Calculated properties

tetragonal CoF₂ (space group P4₂/mnm)
functional: r2SCAN
maximum atomic magnetic moment μ_max: 2.59 μB
magnetization: 0.00 T
energy of the lowest non-ferromagnetic order relative to the ferromagnetic state: -16.4 meV per magnetic atom
experiment: ordered moment = 2.57 μB (rutile, powder, for Co, neutron diffraction)

tetragonal ErB₂C₂ (space group P4/mbm), (101)-oriented surface
functional: r2SCAN
E_vac − EF: 2.95 eV

cubic Al₇Cr (space group Fm3̄m)
functional: r2SCAN
magnetic moment per atom: 0.44 μB per atom

hexagonal Ni₅Si₃ (space group P6₃/mcm)
functional: r2SCAN, harmonic
lowest zone-centre optical mode frequency calculated with r2SCAN (negative if imaginary): 84 cm⁻¹
highest Γ-point phonon frequency without LO-TO splitting (r2SCAN): 460 cm⁻¹
softest cell-doubling zone-boundary phonon in r2SCAN (imaginary frequencies given as negative): 55 cm⁻¹
largest imaginary phonon frequency (r2SCAN, given as negative, 0 if none): 0 cm⁻¹
maximum phonon wavenumber at the r2SCAN level: 460 cm⁻¹
mean vibrational frequency from the r²SCAN functional: 236 cm⁻¹

beta-Y₂Si₂O₇
functional: r2SCAN0
volume per atom: 12.9 Å³/atom
experiment: volume = 12.91 Å³/atom (100 K, diffraction)

hexagonal Tl₂Pt₃ (space group P6₃/mmc)
functional: r2SCAN
density: 16.80 g/cm^3
energy relative to competing phases: -7 meV per atom
cohesive energy of the solid: 4.40 eV per atom
total DOS at the Fermi energy: 0.10 per eV per atom

orthorhombic TaCsB₂O₆ (space group Pmn2₁)
functional: r2SCAN
formation enthalpy: -2.79 eV per atom

orthorhombic Mo₃Al₂O₁₂ (space group Pbcn), Ti atom occupying an Al lattice site (TiAl)
functional: the study of a defect (r2SCAN, against HSE06's band edges)
defect formation energy E_f (EF at midgap, most favorable chemical potentials): 0.18 eV

pyrochlore Y₂Ge₂O₇, (211)-oriented surface
functional: r2SCAN
remark: a learned potential puts a cut that couldn't be used 0.36 J/m² lower
semilocal EA: 2.77 eV
ionization energy (IE) calculated with a semilocal XC functional: 6.87 eV

trigonal CeLi₂Cl₆ (space group P3̄1m)
functional: r2SCAN+rVV10
modulus of rigidity: 9 GPa
elastic modulus: 23 GPa

cubic Ga₁₂MgY₄ (space group Im3̄m)
functional: r2SCAN
volume per atom: 19.4 Å³/atom

tetragonal Zn₇Mg₈GeSi₁₆As₃₂ (space group I4̄)
functional: r2SCANh
volume per atom: 22.5 Å³/atom

antiperovskite BiCa₃N
functional: r2SCAN+rVV10, without spin-orbit coupling, averaged at 300 K, over all directions
average hole effective mass: 0.27 m_e

cubic Zn₃Sc₃O (space group Fd3̄m), (211)-oriented surface
functional: r2SCAN
specific surface energy: 1.59 J/m²

KLuZnSe3 (space group Cmcm)
functional: r2SCAN
formation enthalpy: -1.59 eV per atom

monoclinic LaP₇ (space group P2₁/c)
functional: r2SCAN+rVV10
bulk elastic modulus: 63 GPa

orthorhombic Pd₄Lu₅Si₆ (space group Immm)
functional: r2SCAN
volume per atom: 17.8 Å³/atom

ZnCrO4 (space group Cmcm)
functional: r2SCAN
magnetic moment per atom: 0.00 μB per atom

kesterite-type ZnAg₂GeS₄
functional: a search for surface states (r2SCAN)
remark: may differ on a face or cut of like energy; a learned potential puts a cut that couldn't be used 0.11 J/m² lower
surface band gap (semilocal DFT): 1.13 eV

Zn3Mo2O9 (space group P21/m), (101) surface
functional: band alignment (HSE06, as a correction to r2SCAN)
remark: about 1.2 eV more on a face of like energy
valence-band discontinuity ΔEv seen by holes from GaN (HSE06 hybrid functional): 1.67 eV

cubic Ni₇Mn (space group Fm3̄m), (111)-oriented surface
functional: the study of adsorption in BEEF-vdW (on RPBE's structures)
BEEF-vdW ensemble uncertainty in the O adsorption energy: 0.22 eV

monoclinic Al₂Cu₂SeS₃ (space group C2)
functional: r2SCAN
donor level depth EC − ED (hydrogenic model): 55.7 meV
effective donor Bohr radius aD: 15.8 Å
static relative permittivity εr screening a point charge: 8.2

Hf7ZrSn8F48 (space group Fm-3m)
functional: r2SCAN0
theoretical electronic band gap: 6.72 eV

orthorhombic Ta₂BaO₆ (space group Pbam), (010)-oriented surface
functional: r2SCAN
specific surface energy: 0.89 J/m²

monoclinic GeSeS (space group P2₁/c)
functional: r2SCAN
modulus of rigidity: 7 GPa
elastic modulus: 18 GPa

orthorhombic AlMgSc₃ (space group Cmcm)
functional: r2SCAN
theoretical electronic band gap: 0.00 eV

Ag2ZnGa (space group Pmm2)
functional: r2SCAN
modulus of rigidity: 17 GPa
elastic modulus: 48 GPa

monoclinic NiFeSb₄ (space group P2/m)
functional: r2SCAN
bulk elastic modulus: 82 GPa

monoclinic ordered In₀.₂₅Al₀.₇₅N (space group Cm), (010)-oriented surface
functional: r2SCAN
ionisation energy: 5.59 eV

TiCdAl2 (space group P4/mmm), (111) surface
functional: r2SCAN
E_vac − EF: 4.49 eV

tetragonal OsCoCa₂Si₂ (space group P4̄m2)
functional: r2SCAN
modulus of rigidity: 51 GPa
elastic modulus: 124 GPa

double perovskite Ca₃TeO₆
functional: DD-r2SCANH with spin-orbit coupling
theoretical electronic band gap: 7.10 eV